Simulation summary

[EAM (force field)] Ta2MoCo9 [#166] (remark: without LO-TO splitting): highest zone-center phonon frequency = 296 cm-1
[PBE] YCo2Pb2 [#139]: density of states within about 0.2 eV of the Fermi level = 0.809 states/eV per atom, spin polarisation near the Fermi level = 0.79 %, largest spin moment on one atom = 0.782 μB
[RPBE+D4] Mg2ZnO3 [#164], -2.4% uniaxial strain along [0001]: volume = 9.5 Å³/atom
[PBE] Al4P3Sb [#8]: formation energy = -0.48 eV/atom
[PBEsol] Cu2MgHfSe4 [#164]: density of states within about 0.2 eV of the Fermi level = 0.453 states/eV per atom
[GFN1-xTB (tight binding)] GeSi5C5Sn [P3m1]: density of states within about 0.4 eV of the Fermi level = 0.253 states/eV per atom
[PBEsol0] Ga4Se3S [P3m1]: computed smallest direct gap = 2.258 eV
[PBEsol] La4Fe3O10 [#139] (remark: doubtful): largest spin moment on one atom = 2.644 μB
[r2SCAN] orthorhombic NaBF4, +3.6% shear strain between [010] and [001] (remark: doubtful): hole mass (harmonic mean over directions) = 6.111 m_e
[vdW-DF-cx] WMoS3Te [#156], -1.5% biaxial strain in the (0001) plane: computed band gap = 0.52 eV
[PET-MAD-S 1.6 (machine-learned potential)] delta-TiN, -0.8% uniaxial strain along [001]: energy relative to the unstrained cell = 1.101 meV/atom, uniaxial stress, positive in tension = -4.479 GPa
[r2SCAN+D3(BJ)] BaCuSeF [P4/nmm]: mean electron effective mass = 0.42 m_e
[PBE] CrTaNbC3 [#38], spins ferromagnetic: net magnetic moment = 0.37 μB/atom
[GLLB-SC] MoO3, sheet, +0.75% biaxial strain in its plane (remark: doubtful: the result may have an error that comes from the set-up or the analysis): mean electron effective mass = 0.75 m_e
[SCAN] NbMnPb2Si2 [#12]: computed band gap = 0.00 eV
[SevenNet-l3i5+D3(BJ) (machine-learned potential)] GeO2 [I41/amd]: energy relative to the C2/c structure = -17.15 meV/atom
[PBEsol] Fe3Se4 [C2/m], no spin: lattice constant a = 11.51 Å, lattice constant b = 3.491 Å, lattice constant c = 5.937 Å, density = 7.661 g/cm³, mean distance to the nearest neighbour = 2.346 Å; vs expt.: Fe3Se4 (C2/m): b = 3.532 Å (powder, diffraction, on the paper's own axes); Fe3Se4 (monoclinic, pseudo NiAs type, C2/m): density 6.52 g/cm³ (powder, 293 K, X-ray density from cell, neutron diffraction)
[optB88-vdW] Sn3SiGe4 [P3m1], -3.6% biaxial strain in the (11-20) plane, other dimensions held: energy relative to the unstrained cell = 29.43 meV/atom, mean in-plane stress, positive in tension = -4.968 GPa
[LDA] NbMoCN [R3m]: density of states within about 0.2 eV of the Fermi level = 0.387 states/eV per atom, mean Fermi velocity = 5.236 10⁵ m/s
[PBE+U] Tl2MnCrF7 [#74]: volume = 16.7 Å³/atom
[PBEsol] Sb5Al3P4As4 [#1] (remark: without LO-TO splitting): highest zone-center phonon frequency = 435 cm-1
[PBEsol] Rb2BrI [#123]: density = 3.505 g/cm³, mean distance to the nearest neighbour = 3.550 Å, lattice constant a = 5.020 Å, lattice constant c = 7.101 Å, mean distance from the Rb site to its 6 nearest neighbours = 3.550 Å
[PBEsol] BaCuTiO4 [#107], at 8 GPa: lattice constant a = 3.667 Å, lattice constant c = 12.38 Å, density = 6.238 g/cm³, mean distance to the nearest neighbour = 2.011 Å, shortest distance from Ti to its first shell of neighbours = 2.004 Å, longest distance from Ti to its first shell of neighbours = 2.004 Å
[HSE06] Al3PAs2 [Imm2]: computed band gap = 2.11 eV